Calculated properties

| Compound | Space group | System | Theory | Remark | Result | observed |
|---|---|---|---|---|---|---|
| Cu3 Ti1 | Pm$\bar{3}$m | at the lattice parameters of TiPd$_3$ | mBEEF | - | magnetic moment per atom 0.53 μ_B/atom | - |
| PdPb4 | Ccce | - | r²SCAN | - | atomic volume 27.7 Å^3/atom | - |
| As1 Cu1 F1 Sr1 | P4/nmm | - | PET-MAD-S 1.6 (machine-learned potential) | - | enthalpy of formation -1.97 eV atom⁻¹ | - |
| TaNbAs2 | Imm2 | +1.2% biaxial strain in the (001) plane | r²SCAN | - | frequency of the lowest Γ-point optical mode (negative values denote imaginary frequencies) 129.8 1/cm | - |
| HgBeP | P63/mmc | on the lattice of NaBeP | r²SCAN | - | average distance from each atom to its closest neighbor 2.429 angstrom; ⟨d⟩ from the Hg site to its 12 NNs 3.042 angstrom | - |
| Al5As4P | I-4 | - | r²SCAN | - | hole effective mass (harmonic mean over directions) 0.288 m_0; arithmetic mean of the Voigt and Reuss shear moduli 46.53 GPa; E$_{VRH}$ 116.8 GPa; stiffness matrix element C11 131.8 GPa; stiffness matrix element C12 47.91 GPa | - |
| SbH4Br | P4/nmm | - | r2SCAN+D3(BJ) | - | hole effective mass (harmonic mean over directions) 1.003 m_0 | - |
| Ag3 Nb1 | P4/nmm | at the lattice parameters of HfAg$_3$ | MS-B86bl | - | density of states within about 0.2 eV of the Fermi energy 0.519 states/eV per atom | - |
| tetragonal AGS | - | biaxial ε$_∥$ = +2.4%, (100) plane | PBEsol | - | atomic volume 21.2 Å^3/atom | unstrained AgGaS2 (I-42d): volume 21.30 Å³/atom (diffraction) |
| F1 I1 Rb1 | I4/mmm | - | PBEsol | - | enthalpy of formation -1.88 eV atom⁻¹ | - |
| Cd2 Pb1 Se1 Te2 | I4/mmm | - | MACE-MPA-0 (machine-learned potential) | - | incompressibility 43 GPa | - |
| Co1 Ni2 | C2/m | - | PBEsol | - | atomic volume 10.4 Å^3/atom | - |
| Nb1 V1 | Pmm2 | - | PET-OMat-S (machine-learned potential) | - | atomic volume 16.0 Å^3/atom | - |
| Ca2 Mn1 O6 Sb1 | C2/m | - | PBEsol | not the ground state | incompressibility 145 GPa | - |
| C$_6$H$_5$BrN$_2$ | P$\bar{1}$ | - | HSE06+D3 | - | calculated band gap 3.03 eV | - |
| P3 S1 Sc4 | Cmmm | biaxial ε$_∥$ = -0.8%, (100) plane | PBEsol | - | atomic volume 17.7 Å^3/atom | - |
| Rb1 Se2 Yb1 | R$\bar{3}$m | under biaxial strain of +1% in the (0001) plane, other dimensions fixed | OFR2 | 4f levels left out | strain-induced change in total energy 1.781 meV/atom; average of the two in-plane principal stresses (tension taken as positive) 1.017 GPa | - |
| InAl3AsSb3 | P3m1 | - | PBEsol | - | enthalpy of formation -0.14 eV atom⁻¹ | - |
| layered perovskite strontium orthotitanate | - | biaxial ε$_∥$ = +1.5%, (001) plane | PBEsol | - | atomic volume 13.7 Å^3/atom | unstrained Sr2TiO4 (I4/mmm): volume 13.58 Å³/atom (diffraction) |
| ordered PtSe$_{1.8}$Te$_{0.2}$ | Cm | uniaxially strained by -3.6% along [001] | r2SCAN+D3(BJ) | - | maximum distance from Pt to its first-shell neighbors 2.639 angstrom; average transverse strain 1.642 % | - |
| Au1 Fe1 Pt6 | P4/mmm | - | SCAN | - | maximum local spin moment 3.502 μB | - |
| Ge5 Se5 Sn1 Te1 | P2/m | - | SCAN+rVV10 | doubtful: it includes the strain energy of another functional's geometry | enthalpy of formation -0.18 eV atom⁻¹ | - |
| bilayer strontium ruthenate (Sr$_3$Ru$_2$O$_7$) | I4/mmm | - | PBEsol | - | atomic volume 12.9 Å^3/atom | volume 12.96 Å³/atom (diffraction) |
| Cs1 H4 Mg1 Rb1 | Cmcm | - | r²SCAN | - | m$_e$* 0.53 m_0 | - |
| ordered Al$_{4.5}$Ga$_{1.5}$N | P$\bar{3}$m1 | - | MS-B86bl | - | density of states within about 0.4 eV of the Fermi energy 0.328 states/eV per atom | - |
| MgYAu2 | Amm2 | - | PET-OMAD-S (machine-learned potential) | without LO-TO splitting | maximum zone-center phonon frequency (no LO-TO splitting) 205 1/cm | - |
| C4 Ge2 Pb3 Sn3 | Pmm2 | uniaxially strained by -3% along [100] | r²SCAN | - | atomic volume 20.9 Å^3/atom | - |
| V5CrRu4 | P4/mmm | - | HSE06 | - | calculated band gap 0.00 eV | - |
| C4 N4 Ni1 Zn1 | P4$_2$/mcm | - | AM05 | - | calculated band gap 3.08 eV | - |
| Ir1 Mn1 Ru1 Ti1 | P4$_2$/mmc | - | PBEsol | - | v$_t$ (polycrystal) 3.072 km s⁻¹; Debye temperature derived from elastic moduli 426.7 K | - |
| Sc2TaNbN4O2 | Pm | - | MACE-MPA-0 (machine-learned potential) | - | incompressibility 155 GPa | - |
| Ba3 Ca1 O8 Sn2 | P$\bar{3}$m1 | - | PBEsol | - | enthalpy of formation -2.33 eV atom⁻¹ | - |